DFT results

Compound & Symmetry & Functional & Bulk modulus [GPa] & experiment \\
\hline
ordered InP0.2As0.8 & I-4m2 & PET-MAD-S 1.6 (machine-learned potential) & 57 & - \\
MoP & P-6m2 & DFT-PBE & 218 & bulk modulus 213 GPa (WC-type hexagonal, powder, 300 K, high-pressure synchrotron XRD) \\
ordered Mg0.5Cd0.5Te & I-42d & MACE-MPA-0 (machine-learned potential) & 33 & - \\
cubic perovskite CsMgF3 & - & DFT-PBEsol & 72 & - \\
ordered Ga0.8Al0.2Sb & I-4 & PET-OMat-S (machine-learned potential) & 47 & - \\
IrCoSi2 & P4/mmm & DFT-PBE & 232 & - \\
rock-salt CdTe & Fm-3m & DFT-PBE & 47 & bulk modulus 68.7 GPa (6-coordinate, high-pressure phase) \\
CdHg2S3 & P3m1 & DFT-PBE & 51 & - \\
Cr3PO7 & R3m & MACE-MPA-0 (machine-learned potential) & 141 & - \\
zinc-blende Si0.5Ge0.5 & - & DFT-PBEsol & 82 & - \\
ScTaGa2As2 & F222 & SevenNet-l3i5 (machine-learned potential) & 122 & - \\
Y2PdInPb4 & P4/mmm & PET-OMAD-S (machine-learned potential) & 62 & - \\
HfTaSi & Pnma & SevenNet-l3i5 (machine-learned potential) & 151 & - \\
ZrNbNi2 & Pm & PET-OMat-S (machine-learned potential) & 158 & - \\
LaGa3 & Pm-3m & DFT (r2SCAN) & 64 & - \\
NiSnI6 & R3 & DFT (LDA) & 23 & - \\